According to DFT-HSE06, AgCu2SbS4 (I-42m) (temperature: 300) has a phonon thermal conductivity in the direction of highest conductivity at 300 K from HSE06 Boltzmann transport calculations of 1.81 W/m-K, a direction-averaged LTC in the isotopically pure limit at 300 K (phonon BTE at the HSE06 level) of 1.79 W/m-K, a fractional four-phonon scattering rate Γ4/Γ_tot of heat-carrying phonons at 300 K from the HSE06 Boltzmann transport equation (BTE) of 29.0 %, a phonon mean free path at which the normalized cumulative κL reaches 0.5 (BTE with HSE06, T = 300 K) of 48.9 nm, a 300 K lattice thermal conductivity (LTC) along a from the Peierls–Boltzmann equation using HSE06 of 1.81 W/m-K and a phononic thermal conductivity κph parallel to the crystallographic b axis at 300 K from the BTE at the HSE06 level of 1.81 W/m-K.
According to DFT-r2SCAN, Ti3V (Cmcm) has a spin polarization P of the electric current (P < 0 for minority spin) of 0.00 %, a lowest plasma frequency ωp along any direction of 2.68 eV, a maximum plasma frequency over all directions of 3.64 eV, a ρ0λ of 14.7 10⁻¹⁶ Ω m², a best-axis ρλ product of 10.4 10⁻¹⁶ Ω m² and a ρλ figure of merit along the least favorable axis of 19.9 10⁻¹⁶ Ω m².
According to DFT-r2SCAN, the (010) surface plane of Y3Cu2Ga (Cmcm) has a vacuum work function of 3.09 eV.
At the DFT-HSE06 level, Sr3W2O9 (R-3c) shows a calculated electronic band gap of 4.20 eV.
According to Boltzmann equation in r2SCAN, LiMgAlH6 (P321) has a r2SCAN coherence fraction κC/(κP + κC) at 300 K of 3.38 %, a max-to-min anisotropy ratio of the phonon thermal conductivity at 300 K from r²SCAN BTE calculations of 1.18, a lowest principal lattice thermal conductivity at 300 K from the phonon Boltzmann equation with r2SCAN force constants of 10.07 W/m-K, a mean fractional phonon linewidth ⟨Γ/ω⟩ at T = 300 K from r²SCAN of 1.4 % and a lattice thermal conductivity (κxx + κyy + κzz)/3 at 300 K (r2SCAN, BTE) of 10.67 W/m-K.
According to DFT-r2SCAN, Ag3ZrTe4 (P-43m) has a shear modulus of 4 GPa and a Young's modulus (Y) of 10 GPa.
According to DFT-r2SCAN, the (01-15) surface plane of Ti8C5 (R-3m) has a surface formation energy of 2.55 J/m².
According to optB86b-vdW, Rb2GeBr2F4 (I4/mmm) has a V/N of 24.7 Å3/atom.
At the r2SCAN+rVV10 level, Bi2In2S5 (P-3m1) shows a K0 of 42 GPa.
According to r2SCAN+rVV10, Nd4B4O11F2 (C2/c) has a V/N of 10.8 Å3/atom.
At the DFT-r2SCAN level, Co2CrAl (Fm-3m) shows a calculated electronic band gap of 0.00 eV. As measured, Co2CrAl (Fm-3m) has a band gap of 0 eV (L2_1, metallic, no gap).
At the DFT-HSE06 level, SrZn2P2 (P-3m1) shows a calculated electronic band gap of 1.46 eV. Experiment gives it a band gap of 1.7 eV (powder, diffuse reflectance).
According to DFT-HSE06, Cs2KCrCl6 (Fm-3m) (remark: the magnetic order is undecided) has a largest site-resolved magnetic moment of 2.76 Bohr magnetons, a net magnetization of 0.00 T and an energy of the lowest non-ferromagnetic order relative to the ferromagnetic state of 0.0 meV per magnetic atom.
At the DFT-r2SCAN level, the (0001) surface of Bi4As2Se3 (P-3m1) shows a surface formation energy of 0.04 J/m².
At the Boltzmann equation in r2SCAN, with La's mass set to 40.1 level, double perovskite LiLa2SbO6 (temperature: 300, mass of: La, mass: 40.1) shows a relative coherence contribution to the lattice thermal conductivity at 300 K (BTE, r2SCAN, one element's mass changed) of 17.20 %, a relative weight of four-phonon processes in the scattering of heat-conducting phonons at 300 K after changing the mass of one atomic species (r2SCAN Boltzmann transport) of 8.5 %, a phonon MFP at 50% κL accumulation at 300 K from the r2SCAN BTE with the atomic mass of one element modified of 17.6 nm, an a-axis lattice thermal conductivity κ_lat at 300 K with mass substitution on one element (r2SCAN, phonon BTE) of 3.66 W/m-K, a phonon thermal conductivity along the b axis at T = 300 K from r²SCAN Boltzmann transport calculations with the mass of one atomic species modified of 2.71 W/m-K and a κL along c at 300 K (r2SCAN BTE, mass of one atomic species changed) of 3.42 W/m-K.
At the r2SCAN+U level, fresnoite-type Tl2V3O8 (remark: the magnetic order is undecided) shows a total magnetic moment per atom of 0.08 μ_B/atom.
According to AMSET without the carriers' screening of phonons (r2SCAN's bands fitted to HSE06's, with spin-orbit coupling), ordered GaSe0.75S0.25 (P2_1/m) (temperature: 600, bands: hse06, carriers: holes, doping: 19) has a Fröhlich scattering rate for holes in the pristine material at 600 K of 108.3 per ps and an AMSET thermopower at 600 K for 10¹⁹ cm⁻³ hole doping of 349 μV K⁻¹.
At the r2SCAN+U level, rutile CrO2 (P42/mnm) shows a r2SCAN+U BTE phonon MFP at 50% thermal conductivity accumulation at 300 K of 50.7 nm and a r2SCAN+U BTE 4ph share of heat-carrying phonon scattering at T = 300 K of 2.6 %.
At the DFT-r2SCAN level, the (101) surface of Cs2AgYBr6 (I4/m) shows an E_vac − E_VBM of 6.24 eV.
According to DFT-r2SCAN, TaMo (Pm-3m) has a formation enthalpy of -0.20 eV atom⁻¹.
At the DFT-r2SCAN level, the (110) surface plane of NaAlSe2 (I4/mcm) (remark: may be polar) shows a surface formation energy of 0.95 J/m².
According to DFT-r2SCAN, YCoO3 (Pnma) has a K0 of 220 GPa.
According to DFT-r2SCAN, MnInAlS4 (Pnma) has a total magnetic moment per atom of 0.00 μ_B/atom.
According to GW (G0W0 from r2SCAN), perovskite CaZrS3 (start: r²SCAN) has a calculated electronic band gap of 2.28 eV.